First-principles data

Formula & Symmetry & System & Theory & Remark & Calculated E_g^dir [eV] & observed \\
\hline
RbLiHgF₆ & P312 & (11-20) surface plane, 8.1 Å film & HSE06 & - & 0.593 & - \\
Cd₃Zn₂SeTe₄ & I-4m2 & (100) surface plane, 8.8 Å film & HSE06 & - & 2.102 & - \\
In₅P₄Sb & Cm & (010) surface plane, 6.4 Å film & HSE06 & - & 1.472 & - \\
Mg3S2Se & Immm & (010) surface, 7.9 Å film & r2SCAN+D4 & - & 3.106 & - \\
Pb₃S₂Se & P2₁/m & (010) surface plane, 6.3 Å film & HSE06 & - & 1.461 & - \\
CsRbPtC2 & P3m1 & (11-20) surface, 8.2 Å film & GW (G₀W₀@r2SCAN) & - & 1.819 & - \\
Ba2TiS3Se & Immm & (010) surface, 12.2 Å film & HSE06 & - & 1.054 & - \\
RbTlI2 & R-3m & (10-10) surface, 7.2 Å film & HSE06 & - & 3.328 & - \\
SrLaCuTe₃ & P2₁/m & (010) surface plane, 4.4 Å film & r2SCAN & - & 2.159 & - \\
RbSnCl₃ & Amm2 & (010) surface plane, 7.6 Å film & PBEsol+D3 & doubtful: the cells may differ in a second way, such as a distortion that only some of them made, so their differences needn't come from the stated change & 2.783 & - \\
La₂WN₄ & Fddd & (010) surface plane, 5.3 Å film & HISS & - & 2.768 & - \\
In₂ZrI₆ & R-3 & - & LDA & - & 1.406 & - \\
Cs₂MgCl₄ & I4/mmm & (100) surface plane, 7.6 Å film & N12-SX & - & 5.298 & - \\
In2F3 & C2/m & (010) surface, 8.6 Å film & r2SCAN & - & 1.994 & - \\
InSnI₃ & C2/m & (001) surface plane, 11.6 Å film & HISS+SOC & - & 2.284 & - \\
In₃Al₂P₄As & Imm2 & (010) surface plane, 8.1 Å film & HSE12 & - & 2.381 & - \\
rock-salt LiI & - & (110) surface plane, 8.4 Å film & evGW0@r2SCAN & - & 6.646 & bulk LiI (NaCl structure, Fm-3m): band gap 6.1 eV \\
orthorhombic SiP₂ & Pnma & ultrathin sheet, 1 layer & rVV10 & - & 1.507 & bulk SiP2 (orthorhombic layered, Pnma): smallest direct gap 2.26 eV (polarisation-resolved reflectance contrast) \\
ZnInAsSe & R3m & (11-20) surface plane, 8.3 Å film & HSE06 & - & 2.018 & - \\
ZnPS3 & R-3 & sheet, 1 layer & HSE06+D3 & - & 3.765 & - \\
RbCaSb & P4/nmm & (100) surface plane, 10.7 Å film & vdW-DF3-opt2 & - & 1.013 & - \\
IrInO₄ & P2/c & (001) surface plane, 10.6 Å film & HISS+SOC & doubtful & 1.629 & - \\
thortveitite-type Sc₂Ge₂O₇ & - & (110) surface plane, 15.4 Å film & LDA & - & 4.061 & - \\
AuCoS₂ & P6₃/mmc & - & HSEsol & - & 2.225 & - \\